## HfTiO4 (hafnium titanate) (space group Pmn21), at 5 GPa
DFT-PBE results
directional harmonic mean hole mass ⟨1/mh*⟩⁻¹: 2.025 m0

## AsClSi (space group Ima2), at 1.5 GPa
PBE+D2 results
computed minimum direct energy gap: 0.883 eV

## Co4Ge6La11 (space group C2/m)
DFT-PBE results
V/N: 26.4 A^3/atom

## AuMnSb (space group I-4m2)
LAK results
V/N: 23.2 A^3/atom
experiment: AuMnSb (F-43m): volume = 21.58 Å³/atom (diffraction)

## CdF2 (cadmium(II) fluoride), free-standing 2D crystal
HSE06@PBE results
computed minimum direct energy gap: 5.878 eV

## AgGaO2 (silver gallium oxide) (space group P4/mmm)
PBE+D3(BJ) results
remark: without LO-TO splitting
highest phonon wavenumber at q = 0 (without LO–TO splitting): 643 cm-1
experiment: AgGaO2 (3-layer polytype, R-3m): highest zone-centre phonon = 674 cm⁻¹ (powder, Raman)

## CNNb2 (space group P-3m1), -1% biaxial strain in the (0001) plane
PET-OMat-S (machine-learned potential) results
V/N: 11.0 A^3/atom

## Sm2Mn17C2 (space group C2/m)
DFT-PBE results
formation enthalpy: -0.04 eV per atom

## Mo2SSe2Te (space group P3m1)
HSE06@PBE results
computed electronic band gap: 0.97 eV

## Cu3Au-type Cu3Pt
DFT (LDA) results
formation enthalpy: -0.13 eV per atom
experiment: formation enthalpy = -0.1119 eV/atom (powder, direct synthesis calorimetry)

## BSc3Sn (space group Pm-3m), +2% uniaxial strain along [111], other dimensions held
DFT-PBE results
frequency of the lowest Γ-point optical mode (negative values denote imaginary frequencies): 112.8 cm-1

## AsCaIMg (space group Pmm2), +3% biaxial strain in the (001) plane, other dimensions held
HSE06@PBE results
computed electronic band gap: 1.70 eV

## Ge2HfO8Zr (space group C222)
DFT-PBEsol results
formation enthalpy: -2.60 eV per atom

## Li5AgCl6 (space group C2/m)
HSE06@PBE results
computed minimum direct energy gap: 5.367 eV

## Ag2S6TeV3 (space group P-62m), -2.4% uniaxial strain along [1-100]
vdW-DF results
computed electronic band gap: 0.00 eV

## GeTe (germanium monotelluride), free-standing 2D crystal
HSE06@PBE results
computed minimum direct energy gap: 1.180 eV